1. wurtzite ZnS in P63mc, -1% biaxial strain in the (11-20) plane: PET-OMat-S+D3(BJ) (machine-learned potential) cell volume per atom 19.3 A^3/atom [experiment: unstrained ZnS (P63mc): volume 19.81 Å³/atom (diffraction)]
2. tetragonal SrAg in P4/mmm: GGA-PBEsol cell volume per atom 28.4 A^3/atom [experiment: SrAg (Pnma): volume 31.64 Å³/atom (diffraction)]
3. Ru2P in Fm-3m: GGA-PBE cell volume per atom 14.2 A^3/atom [experiment: Ru2P (Pnma): volume 13.09 Å³/atom (diffraction)]
4. rock-salt barium sulfide in Fm$\bar{3}$m: GGA-PBE cell volume per atom 34.1 A^3/atom [experiment: volume 32.58 Å³/atom (diffraction)]
5. rock-salt lanthanum monosulfide in Fm$\bar{3}$m: PET-OMat-S (machine-learned potential) cell volume per atom 25.4 A^3/atom [experiment: volume 24.24 Å³/atom (diffraction)]
6. cubic boron arsenide in F$\bar{4}$3m, +1.2% isotropic strain within the (001) plane: GFN1-xTB (tight binding) cell volume per atom 13.3 A^3/atom [experiment: unstrained BAs (F-43m): volume 13.63 Å³/atom (diffraction)]
7. α-titanium, under 1.5 GPa: optB88-vdW cell volume per atom 16.8 A^3/atom [experiment: Ti (P63/mmc) at ambient pressure: volume 17.64 Å³/atom (diffraction)]
8. tetragonal VGeSi in P4/nmm: GGA-PBEsol cell volume per atom 13.4 A^3/atom
9. cubic lutetium dihydride: GGA-PBE cell volume per atom 10.5 A^3/atom [experiment: volume 10.62 Å³/atom (diffraction)]
10. Rb4Cl3F in Pm-3m: PBEsol+D3 cell volume per atom 32.3 A^3/atom
11. cubic KTaSe$_{3}$ in Pm$\bar{3}$m: GGA-PBE cell volume per atom 26.7 A^3/atom
12. trigonal PbGaSnH in P3m1: MACE-MPA-0 (machine-learned potential) cell volume per atom 21.8 A^3/atom
13. alpha′-Ag$_{3}$In in Pm$\bar{3}$m: r²SCAN+D3(BJ) cell volume per atom 18.0 A^3/atom [experiment: volume 17.79 Å³/atom (diffraction)]
14. rhombohedral Mg$_{2}$PI in R$\bar{3}$m: GGA-PBEsol cell volume per atom 23.1 A^3/atom
15. rhombohedral Cu$_{3}$Ga$_{2}$ in R$\bar{3}$m: GGA-PBEsol cell volume per atom 12.8 A^3/atom
16. monoclinic HfO2 in P21/c: GGA-PBEsol cell volume per atom 11.3 A^3/atom [experiment: volume 11.53 Å³/atom (diffraction)]
17. NaCl-type magnesium selenide: r²SCAN cell volume per atom 20.4 A^3/atom
18. tetragonal ordered Al$_{0.5}$Ga$_{0.5}$P in P$\bar{4}$m2: SCAN cell volume per atom 20.5 A^3/atom
19. hexagonal cadmium sulfide: revPBE+D3(BJ) cell volume per atom 25.0 A^3/atom [experiment: volume 25.12 Å³/atom (diffraction)]
20. hexagonal PtCuAl$_{2}$ in P$\bar{6}$m2: vdW-DF-C09 cell volume per atom 14.4 A^3/atom
21. D022 titanium trialuminide: GGA-PBEsol cell volume per atom 15.6 A^3/atom
22. antifluorite lithium sulfide: LDA+SOC cell volume per atom 14.6 A^3/atom [experiment: volume 15.62 Å³/atom (diffraction)]
23. rock-salt RbF in Fm-3m: GGA-PBE cell volume per atom 23.6 A^3/atom [experiment: volume 22.43 Å³/atom (diffraction)]
24. B3 aluminum phosphide, under 1.5 GPa: GGA-PBEsol cell volume per atom 20.1 A^3/atom
25. cadmium telluride (CdTe), +0.75% isotropic strain within the (111) plane: GGA-PBEsol cell volume per atom 34.2 A^3/atom [experiment: unstrained CdTe (F-43m): volume 34.01 Å³/atom (diffraction)]
26. CsCl-type ruthenium monosilicide in Pm$\bar{3}$m: GGA-PBEsol cell volume per atom 12.3 A^3/atom
27. cubic lithium antimonide (Li$_{3}$Sb) in Fm$\bar{3}$m, under 1.5 GPa: SCAN cell volume per atom 16.8 A^3/atom [experiment: Li3Sb (Fm-3m) at ambient pressure: volume 17.64 Å³/atom (diffraction)]
28. orthorhombic ZnCu in Pmma: GGA-PBEsol cell volume per atom 12.3 A^3/atom [experiment: ZnCu (Pm-3m): volume 12.77 Å³/atom (diffraction)]
29. CaCN2 in R-3m, at 8 GPa: r²SCAN cell volume per atom 13.3 A^3/atom [experiment: CaCN2 (R-3m) at ambient pressure: volume 14.54 Å³/atom (diffraction)]
30. rhombohedral AlBNAs in R3m, under 6 GPa: rev-vdW-DF2 cell volume per atom 12.1 A^3/atom
31. trigonal ZrSiC$_{2}$ in P3m1: AM05 cell volume per atom 13.2 A^3/atom
32. cubic rhenium trioxide, -2.4% isotropic strain within the (001) plane: PET-OMat-S (machine-learned potential) cell volume per atom 13.0 A^3/atom [experiment: unstrained ReO3 (Pm-3m): volume 13.02 Å³/atom (diffraction)]